Calculated properties

Within GFN1-xTB (tight binding), Sn2Si3Ge5 (R3m) (remark: without LO-TO splitting) is found to have a highest zone-center phonon of 348 cm-1.

Within GFN1-xTB (tight binding), zinc-blende BP (F-43m) (-2.4% biaxial strain in the (110) plane) is found to have an energy relative to the unstrained cell of 17.82 meV/atom and a mean in-plane stress, positive in tension of -10.29 GPa.

Within DFT-PBEsol, ordered In0.5Ga0.25Al0.25O (P-3m1) (remark: doubtful: the k-mesh, or the interpolation on it, may be too coarse) is found to have a shear modulus (Hill average) of 85.42 GPa, a Young's modulus (Hill average) of 216.1 GPa, an elastic constant C11 of 289.0 GPa, an elastic constant C12 of 88.26 GPa, an elastic constant C13 of 53.77 GPa and an elastic constant C33 of 416.8 GPa.

rock salt SrS was studied in DFT-PBEsol, where its calculated smallest direct gap equals 2.801 eV. In the lab, it shows a smallest direct gap of 4.83 eV (NaCl structure, 2 K, at X).

Within r²SCANh, InSc2BN4 (Cm) (under biaxial strain of +1.5% in the (010) plane, other dimensions fixed) is found to have a calculated smallest direct gap of 1.683 eV.

MoTaAs3 (C2/m) (-1% axial strain in the [100] direction) was studied in DFT-PBE, where its calculated band gap equals 0.00 eV.

K4ZnAsP (R3m) (+3% uniaxial strain along [11-20]) was studied in DFT-r2SCAN (remark: doubtful), where its hole mass (harmonic mean over directions) equals 2.309 m_e.

LiAlTi2O6 (Pmm2) (at 3 GPa) was studied in DFT-PBE, where its lattice constant a equals 3.174 Å, its lattice constant b equals 8.343 Å, its lattice constant c equals 4.520 Å, its density equals 3.130 g/cm³, its mean distance to the nearest neighbour equals 1.800 Å and its shortest distance from Ti to its first shell of neighbours equals 1.687 Å.

Within DFT-PBEsol, LiScO2 (Pnma) is found to have a lowest optical phonon at the zone centre (negative if imaginary) of 94.81 cm⁻¹, a mean electronic relative permittivity of 3.762 and a long-wavelength refractive index (mean over directions) of 1.940.

Within SevenNet-0 (machine-learned potential), Nb3Te4 (P6_3/m) (-3% [1-100] uniaxial strain, lateral dimensions fixed) is found to have an energy relative to the unstrained cell of 6.288 meV/atom and a uniaxial stress, positive in tension of -2.603 GPa.

Ag5CdAl2 (Pmm2) was studied in DFT-PBEsol, where its volume equals 16.6 Å³/atom.

Within GFN1-xTB (tight binding), 4H-Ge (P6_3/mmc) (-1% (0001) biaxial strain) is found to have a volume of 24.1 Å³/atom. As measured, unstrained Ge (Fd-3m) has a volume of 22.64 Å³/atom (298 K, diffraction).

LaYCu2Sb4 (P4mm) (+1.2% axial strain in the [100] direction) was studied in DFT (LDA), where its volume equals 22.7 Å³/atom.

Within DFT-PBEsol, α-quartz GeO2 (P3221) is found to have a calculated smallest direct gap of 3.059 eV. In experiments on it, the band gap is 6.6 eV (hexagonal, quartz type).

Within DFT-PBEsol, rutile WO2 (P42/mnm) (-2% biaxial strain in the (110) plane) is found to have a density of states within about 0.2 eV of the Fermi level of 0.217 states/eV per atom and a mean in-plane stress, positive in tension of -18.04 GPa.

GeSi3O8 (Cmmm) (-2.25% uniaxial strain along [010]) was studied in DFT-PBE, where its hole mass (harmonic mean over directions) equals 1.248 m_e, its energy relative to the unstrained cell equals 7.106 meV/atom and its uniaxial stress, positive in tension equals -11.82 GPa.

Ba2SrTi3O9 (Cmmm) was studied in DFT-r2SCAN, where its volume equals 12.5 Å³/atom.

SnO2 (C2/c) was studied in DFT-PBEsol, where its mean distance from the Sn site to its 4 nearest neighbours equals 2.004 Å.

vacancy-ordered double perovskite Rb2SnCl6 (Fm-3m) was studied in DFT-PBEsol (remark: doubtful), where its hole mass (harmonic mean over directions) equals 1.416 m_e.

Mg4V6O13 (C2) was studied in DFT-r2SCAN, where its calculated gap between filled and empty bands at the mesh's k-points, which can be wider than the band gap (0 if under 0.1 eV) equals 0.44 eV.

Mg2TiGeO6 (R3) was studied in LAK, where its hole mass (harmonic mean over directions) equals 1.681 m_e.

Within PET-OMAD-S (machine-learned potential), Ga3Al3N5As (Cm) is found to have a lowest optical phonon at the zone centre (negative if imaginary) of 97.76 cm⁻¹.

YTaO4 (Imm2) was studied in PET-OMAD-S (machine-learned potential), where its volume equals 21.7 Å³/atom. When YTaO4 (P2/c) is measured, the volume is 12.22 Å³/atom (diffraction).

Within DFT (LDA), VSnS2Se2 (P3m1) is found to have a volume of 20.5 Å³/atom.